Simulation summary

| compound | symmetry | system | theory | remark | result | expt. |
|---|---|---|---|---|---|---|
| EuHgGeSe₄ | Ama2, No. 40 | Ge-site Al (AlGe), on 1 of 4 sublattice sites | r²SCAN | - | calculated largest energy gap near the Fermi level 0.888 eV; calculated energy gap between occupied and unoccupied states 0.000 eV | undoped EuHgGeSe4 (Ama2): band gap = 1.97 eV (UV-vis-NIR diffuse reflectance) |
| GaAlBAs₃ | Pm, No. 6 | Ga-site In (InGa) (site 1 of 2), on 1 of 4 sublattice sites | HSE06 | - | calculated largest energy gap near the Fermi level 1.122 eV; calculated energy gap between occupied and unoccupied states 1.122 eV | - |
| stannite Cu₂HgSiTe₄ | - | Si-site Ru (RuSi), on 1 of 5 sublattice sites | LDA | - | calculated largest energy gap near the Fermi level 0.231 eV; calculated energy gap between occupied and unoccupied states 0.231 eV | - |
| Ga₄P₃As | R3m, No. 160 | neutral missing Ga atom (VGa) (site 5 of 8), 48 atoms per supercell | r²SCAN | doubtful | calculated largest energy gap near the Fermi level 1.161 eV | GaP0.75As0.25 (alloy, F-43m): band gap = 2.12 eV (300 K, indirect, single-crystal epitaxial film, optical measurement) |
| Cs₂PtH₄ | P4₂/mnm, No. 136 | Pt-site Ag (AgPt), on 1 of 4 sublattice sites | HSE06 | - | calculated largest energy gap near the Fermi level 2.337 eV; calculated energy gap between occupied and unoccupied states 1.175 eV; net spin magnetic moment per cell 1 Bohr magnetons; highest spin moment of any atom 0.195 Bohr magnetons | - |
| Ga8N7P | Cm | - | HSE06 | - | calculated largest energy gap near the Fermi level 1.848 eV; calculated energy gap between occupied and unoccupied states 1.848 eV | - |
| zinc-blende gallium antimonide | F4̄3m, No. 216 | - | r²SCAN | - | calculated largest energy gap near the Fermi level 0.422 eV; calculated energy gap between occupied and unoccupied states 0.422 eV | band gap = 0.68 eV (300 K) |
| Hf₂Sn₂S₅Se₃ | Pm, No. 6 | S-site Te (TeS) (site 3 of 5), Te doping level: 10% | HSE06+D3(BJ) | - | calculated largest energy gap near the Fermi level 0.761 eV; calculated energy gap between occupied and unoccupied states 0.761 eV | - |
| GaAl₅N₄P₂ | P3m1, No. 156 | neutral antisite P on the N sublattice (PN) (site 2 of 4), 36 atoms per supercell | HSE06 | - | calculated largest energy gap near the Fermi level 0.416 eV; calculated energy gap between occupied and unoccupied states 0.416 eV | - |
| ScAlNb₂O₈ | Cm, No. 8 | neutral antisite Al on the Nb sublattice (AlNb) (5-fold site), 36 atoms per supercell | HSE06 | doubtful: a hybrid seldom loses a moment, so this one has probably kept a false state from its start | calculated largest energy gap near the Fermi level 2.379 eV; calculated energy gap between occupied and unoccupied states 2.379 eV; net spin magnetic moment per cell 0.000 Bohr magnetons; highest spin moment of any atom 0.820 Bohr magnetons | - |
| TlPO4 | Cmcm | In substituting for Tl, 1 in 6 | HSE06 | - | calculated largest energy gap near the Fermi level 2.772 eV; calculated energy gap between occupied and unoccupied states 2.772 eV | - |
| MgZnO₂ | Pmc2₁, No. 26 | - | r2SCANh | - | calculated largest energy gap near the Fermi level 3.046 eV; calculated energy gap between occupied and unoccupied states 3.046 eV | Mg0.5Zn0.5O (alloy): band gap = 4.5 eV (film, metastable solid solution) |
| In₅AlSb₆ | P4̄m2, No. 115 | neutral missing In atom (VIn) (site 1 of 3), 24 atoms per supercell | HSE06 | - | calculated largest energy gap near the Fermi level 0.430 eV; calculated energy gap between occupied and unoccupied states 0.000 eV | - |
| BaBiO₃ (barium bismuthate) | R3, No. 146 | - | HSE06 | - | calculated largest energy gap near the Fermi level 2.785 eV; calculated energy gap between occupied and unoccupied states 2.785 eV | - |
| Pb₅Ge₃O₁₁ (lead germanate) | P3, No. 143 | Pb-site Bi (BiPb) (site 7 of 9), on 1 of 15 sublattice sites | DD-r2SCANH | - | calculated largest energy gap near the Fermi level 2.824 eV; highest spin moment of any atom 0.044 Bohr magnetons | undoped Pb5Ge3O11 (P3): band gap = 3.2 eV (single crystal, approximate) |
| RbSe | P31m, No. 157 | Se-site Bi (BiSe) (site 2 of 2), on 1 of 18 sublattice sites | r²SCAN | - | calculated largest energy gap near the Fermi level 0.570 eV; calculated energy gap between occupied and unoccupied states 0.000 eV | - |
| Rb₂ZnGeSe₄ | I4̄2m, No. 121 | Se-site P (PSe), on 1 of 16 sublattice sites | DD-r2SCANH | - | calculated largest energy gap near the Fermi level 1.991 eV; calculated energy gap between occupied and unoccupied states 1.991 eV; net spin magnetic moment per cell 1 Bohr magnetons; highest spin moment of any atom 0.462 Bohr magnetons | - |
| MgCd2HgTe4 | Pm | - | HSE06 | - | calculated largest energy gap near the Fermi level 1.283 eV; calculated energy gap between occupied and unoccupied states 1.283 eV | - |
| GaAl₄P₄As | Cm, No. 8 | neutral missing P atom (VP) (site 1 of 4), 30 atoms per supercell | LDA | doubtful: the cells may be in different spin or electronic states, so their differences needn't come from the stated change | calculated largest energy gap near the Fermi level 1.047 eV | - |
| Pb2Cd2S3Te | P1 | neutral Cd-on-Pb antisite (next to 5 S and 1 Te), 32-atom cell | HSE06 | - | calculated largest energy gap near the Fermi level 1.259 eV; calculated energy gap between occupied and unoccupied states 1.259 eV | - |
| Ga₆Al₉AsP₁₁Sb₃ | C2, No. 5 | - | r2SCAN50 | - | calculated largest energy gap near the Fermi level 3.393 eV; calculated energy gap between occupied and unoccupied states 3.393 eV | - |
| CsSnTe₂S | P1̄, No. 2 | Cs-site K (KCs), K doping level: 25% | r2SCAN+D3(BJ) | - | calculated largest energy gap near the Fermi level 1.111 eV; calculated energy gap between occupied and unoccupied states 1.111 eV | - |
| ZnMoO₄ (zinc molybdate) | P2/c, No. 13 | - | RS-DDH | - | calculated largest energy gap near the Fermi level 3.798 eV; calculated energy gap between occupied and unoccupied states 3.798 eV | band gap = 3.17 eV (powder, diffuse reflectance) |
| Cd₃Hg₂Te₅ | Cm, No. 8 | neutral missing Hg atom (VHg) (site 1 of 2), 30 atoms per supercell | HSE06 | - | calculated largest energy gap near the Fermi level 0.994 eV; calculated energy gap between occupied and unoccupied states 0.000 eV | - |
| Cu₂CdSiS₂Te₂ | C2, No. 5 | - | r2SCANh | - | calculated largest energy gap near the Fermi level 1.579 eV; calculated energy gap between occupied and unoccupied states 1.579 eV | - |
| Ga₈Te₃SeS₄ | P1, No. 1 | - | HSE06+D3(BJ) | - | calculated largest energy gap near the Fermi level 1.330 eV; calculated energy gap between occupied and unoccupied states 1.330 eV | - |
| La₂FeAlO₆ | C2/m, No. 12 | Al-site Si (SiAl), on 1 of 4 sublattice sites | PBEsol | not the ground state | calculated largest energy gap near the Fermi level 0.339 eV; calculated energy gap between occupied and unoccupied states 0.000 eV | - |
| Sr₂SnO₄ (strontium orthostannate) | Cmce, No. 64 | Sr-site Zr (ZrSr), on 1 of 8 sublattice sites | DD-RSH-CAM | - | calculated largest energy gap near the Fermi level 4.013 eV; calculated energy gap between occupied and unoccupied states 4.013 eV | undoped Sr2SnO4 (Cmce): optical gap = 4.6 eV (roughly, at an unstated temperature, by optical absorption) |
| AgCd₃PS₆ | Cc, No. 9 | neutral native Cd interstitial (Cdᵢ), 44 atoms per supercell | HSE06 | - | calculated largest energy gap near the Fermi level 1.711 eV; calculated energy gap between occupied and unoccupied states 1.711 eV | - |
| AgRhF₄ | P2₁/c, No. 14 | - | PBEsol | - | calculated largest energy gap near the Fermi level 0.494 eV; calculated energy gap between occupied and unoccupied states 0.494 eV | - |
| MgCu₂SiS₄ | Pmn2₁, No. 31 | Mg-site Se (SeMg), on 1 of 4 sublattice sites | HSE06 | - | calculated largest energy gap near the Fermi level 2.296 eV; calculated energy gap between occupied and unoccupied states 2.296 eV | undoped MgCu2SiS4 (Pmn21): band gap = 3.2 eV (powder, UV/Vis/NIR diffuse reflectance) |
| BaSc₂O₄ | I4₁/amd, No. 141 | Sc-site Lu (LuSc), on 1 of 8 sublattice sites | HSE06 | - | calculated largest energy gap near the Fermi level 4.857 eV; calculated energy gap between occupied and unoccupied states 4.857 eV | - |